First-principles data

| Compound | Space group | System | lab value | Functional | Remark | Result |
|---|---|---|---|---|---|---|
| NbW2S6 | P-3m1 | under an applied pressure of 3 GPa | - | DFT-PBEsol | - | density of states within about 0.2 eV of the Fermi level 0.443 states/eV per atom |
| Y3ScCu4 | Im-3m | +1% isotropic strain within the (111) plane | - | DFT-PBEsol | - | density of states within about 0.2 eV of the Fermi level 0.642 states/eV per atom; energy relative to the unstrained cell 1.655 meV/atom; mean in-plane stress, positive in tension 1.456 GPa |
| CoCuAl5 | Cm | +2.4% uniaxial strain along [010] | - | DFT-r2SCAN | - | density of states within about 0.2 eV of the Fermi level 0.342 states/eV per atom; energy relative to the unstrained cell 5.391 meV/atom; uniaxial stress, positive in tension 4.934 GPa |
| SiGe | I-4m2 | - | - | WC | - | density of states within about 0.2 eV of the Fermi level 0.362 states/eV per atom; mean Fermi velocity 13.21 10⁵ m/s |
| Co3Pt2Ni3 | P-4m2 | +0.8% biaxial strain in the (001) plane | - | DFT (LDA) | - | density of states within about 0.2 eV of the Fermi level 1.316 states/eV per atom; spin polarisation near the Fermi level -52.31 %; largest spin moment on one atom 1.630 μB; energy relative to the unstrained cell 1.181 meV/atom; mean in-plane stress, positive in tension 2.186 GPa |
| BaRu3O6 | R3m | at the lattice parameters of BaNb3O6 | - | DFT-PBEsol | - | density of states within about 0.2 eV of the Fermi level 0.683 states/eV per atom |
| MgLu2Ga | Fm-3m | on the lattice of MgLu2Al | - | DFT-PBEsol | - | density of states within about 0.2 eV of the Fermi level 0.604 states/eV per atom; mean Fermi velocity 4.076 10⁵ m/s; shear modulus (Hill average) 31.68 GPa; Young's modulus (Hill average) 80.06 GPa; elastic constant C11 72.26 GPa; elastic constant C12 48.46 GPa |
| TiSSe | P-3m1 | at the lattice parameters of SnSSe | - | PBE+D3(BJ) | doubtful | density of states within about 0.2 eV of the Fermi level 0.217 states/eV per atom |
| hcp iridium | P63/mmc | - | Ir (Fm-3m): shear modulus 209.6 GPa (polycrystal, 293 K), Young's modulus 528 GPa, Poisson's ratio 0.26 | DFT-PBEsol | - | density of states within about 0.2 eV of the Fermi level 1.165 states/eV per atom; mean Fermi velocity 5.456 10⁵ m/s; shear modulus (Hill average) 161.2 GPa; Young's modulus (Hill average) 424.7 GPa; energy relative to the fcc structure 77.30 meV/atom; Poisson's ratio (Hill average) 0.318 |
| MoReS4 | P-6m2 | under an applied pressure of 1 GPa | - | optB88-vdW | - | density of states within about 0.2 eV of the Fermi level 0.643 states/eV per atom |
| Cs2SeBrF6 | Fm-3m | - | - | DFT (LDA) | - | density of states within about 0.2 eV of the Fermi level 0.396 states/eV per atom |
| TiTaC2 | R-3m | +3% isotropic strain within the (0001) plane | - | DFT (LDA) | - | density of states within about 0.2 eV of the Fermi level 0.309 states/eV per atom; mean Fermi velocity 6.282 10⁵ m/s |